First-principles data

Task: estimate the DFT (r2SCAN) result for hexagonal close-packed magnesium.
Answer: ab-plane electron-phonon resistivity at 300 K 4.389 uOhm cm, c-axis electron-phonon resistivity at 300 K 3.716 uOhm cm, electron-phonon mass enhancement parameter λ 0.230 and mean free path l_e of conduction electrons at 300 K 26.94 nm
Experimentally, it has a resistivity of 4.5 μΩ cm (hcp, in the basal plane, 293 K), a resistivity of 3.8 μΩ cm (single crystal, along c, 293 K) and an electron–phonon coupling constant of 0.35.

Task: estimate the DFT (PBEsol) result for IrRhAl2 (P4/mmm) (2 + 2 superlattice).
Answer: ab-plane electron-phonon resistivity at 300 K 4.863 uOhm cm, c-axis electron-phonon resistivity at 300 K 4.849 uOhm cm, electron-phonon mass enhancement parameter λ 0.103 and mean free path l_e of conduction electrons at 300 K 70.54 nm

Q: What does DFT (r2SCAN) give for hexagonal nickel(II) telluride?
A: The ab-plane electron-phonon resistivity at 300 K is 22.22 uOhm cm, the c-axis electron-phonon resistivity at 300 K is 15.51 uOhm cm, the electron-phonon mass enhancement parameter λ is 0.534 and the mean free path l_e of conduction electrons at 300 K is 5.279 nm.

Task: estimate the DFT (r2SCAN) result for Pd (Fm-3m) (-1.2% uniaxial strain along [001]).
Answer: ab-plane electron-phonon resistivity at 300 K 9.506 uOhm cm, c-axis electron-phonon resistivity at 300 K 9.706 uOhm cm, electron-phonon mass enhancement parameter λ 0.396 and mean free path l_e of conduction electrons at 300 K 7.773 nm
Experiment gives unstrained Pd (Fm-3m) a resistivity of 10.8 μΩ cm (bulk value). Experiment gives unstrained Pd (fcc, Fm-3m) a resistivity of 10.8 μΩ cm (273 K).

Q: What does DFT (PBEsol) give for Be (beryllium) (P63/mmc) (remark: doubtful)?
A: The ab-plane electron-phonon resistivity at 300 K is 3.201 uOhm cm.
In the lab, Be (P63/mmc) shows a resistivity of 3.12 μΩ cm (in the basal plane, 298 K).

Task: estimate the DFT (PBEsol) result for LaB6 (Pm-3m) (-0.8% biaxial strain in the (001) plane).
Answer: ab-plane electron-phonon resistivity at 300 K 6.443 uOhm cm, c-axis electron-phonon resistivity at 300 K 6.445 uOhm cm, electron-phonon mass enhancement parameter λ 0.204 and mean free path l_e of conduction electrons at 300 K 25.83 nm
In experiments on unstrained LaB6 (Pm-3m), the resistivity is 15 μΩ cm (300 K) and the electron–phonon coupling constant is 0.33 (by McMillan's formula, from superconducting transition temperature).

Task: estimate the DFT (r2SCAN) result for Zr2CB (P-3m1) (on the lattice of Zr2CN).
Answer: ab-plane electron-phonon resistivity at 300 K 39.79 uOhm cm, c-axis electron-phonon resistivity at 300 K 13.96 uOhm cm, electron-phonon mass enhancement parameter λ 0.543 and mean free path l_e of conduction electrons at 300 K 5.022 nm

Q: What does DFT (PBEsol) give for Ta (Im-3m) (-1.5% biaxial strain in the (001) plane)?
A: The ab-plane electron-phonon resistivity at 300 K is 11.89 uOhm cm, the c-axis electron-phonon resistivity at 300 K is 12.68 uOhm cm, the electron-phonon mass enhancement parameter λ is 0.937 and the mean free path l_e of conduction electrons at 300 K is 3.763 nm.
Measurements on unstrained Ta (Im-3m) find a resistivity of 13.5 μΩ cm (298 K) and an electron–phonon coupling constant of 0.65 (by McMillan's formula, from Tc and Debye temperature, mu* = 0.13). Measurements on unstrained Ta (bcc, Im-3m) find a resistivity of 13.1 μΩ cm.

Task: estimate the DFT (PBEsol) result for AlB2-type zirconium diboride (P6/mmm).
Answer: ab-plane electron-phonon resistivity at 300 K 4.461 uOhm cm, c-axis electron-phonon resistivity at 300 K 5.620 uOhm cm, electron-phonon mass enhancement parameter λ 0.114 and mean free path l_e of conduction electrons at 300 K 51.11 nm
In the lab, it shows a resistivity of 9.2 μΩ cm (AlB2 type, 293 K) and a resistivity of 9.2 μΩ cm (298 K).

Task: estimate the DFT (PBEsol) result for sudburyite (PdSb) (P63/mmc) (+3% biaxial strain in the (0001) plane, other dimensions held).
Answer: ab-plane electron-phonon resistivity at 300 K 16.36 uOhm cm, c-axis electron-phonon resistivity at 300 K 20.28 uOhm cm, electron-phonon mass enhancement parameter λ 0.629 and mean free path l_e of conduction electrons at 300 K 6.445 nm

Task: estimate the DFT (PBEsol) result for ZrTaC2 (P4/mmm) (1 + 1 superlattice) (remark: doubtful).
Answer: ab-plane electron-phonon resistivity at 300 K 18.25 uOhm cm

Task: estimate the DFT (PBEsol) result for delafossite PtCoO2 (+4.5% biaxial strain in the (0001) plane) (remark: doubtful).
Answer: ab-plane electron-phonon resistivity at 300 K 3.461 uOhm cm, c-axis electron-phonon resistivity at 300 K 28190 uOhm cm, electron-phonon mass enhancement parameter λ 0.083 and mean free path l_e of conduction electrons at 300 K 40.90 nm
Experimentally, unstrained PtCoO2 (R-3m) has a resistivity of 1.82 μΩ cm (in the basal plane, 295 K, ion-beam-patterned bars). Experimentally, unstrained PtCoO2 (delafossite 3R, R-3m) has a resistivity of 1.8 μΩ cm (single crystal, in the basal plane, 295 K, electrical transport).

Task: estimate the DFT (r2SCAN) result for TiMoN (P3m1) (on the lattice of TiMoC).
Answer: ab-plane electron-phonon resistivity at 300 K 23.28 uOhm cm, c-axis electron-phonon resistivity at 300 K 19.61 uOhm cm, electron-phonon mass enhancement parameter λ 0.489 and mean free path l_e of conduction electrons at 300 K 5.088 nm

Q: What does DFT (PBEsol) give for L10 PtZn?
A: The ab-plane electron-phonon resistivity at 300 K is 3.615 uOhm cm, the c-axis electron-phonon resistivity at 300 K is 2.408 uOhm cm, the electron-phonon mass enhancement parameter λ is 0.150 and the mean free path l_e of conduction electrons at 300 K is 36.53 nm.

Q: What does DFT (r2SCAN) give for TiTaC2 (P4/mmm)?
A: The ab-plane electron-phonon resistivity at 300 K is 15.64 uOhm cm, the c-axis electron-phonon resistivity at 300 K is 14.58 uOhm cm, the electron-phonon mass enhancement parameter λ is 0.528 and the mean free path l_e of conduction electrons at 300 K is 6.430 nm.

Q: What does DFT (PBEsol) give for fcc copper (+1% uniaxial strain along [111])?
A: The ab-plane electron-phonon resistivity at 300 K is 1.678 uOhm cm, the c-axis electron-phonon resistivity at 300 K is 1.711 uOhm cm, the electron-phonon mass enhancement parameter λ is 0.119 and the mean free path l_e of conduction electrons at 300 K is 40.01 nm.
Experiment gives unstrained Cu (Fm-3m) a resistivity of 1.72 μΩ cm (bulk) and an electron–phonon coupling constant of 0.08 (femtosecond pump-probe reflectivity). Experiment gives unstrained Cu (fcc, Fm-3m) a resistivity of 1.7 μΩ cm (bulk).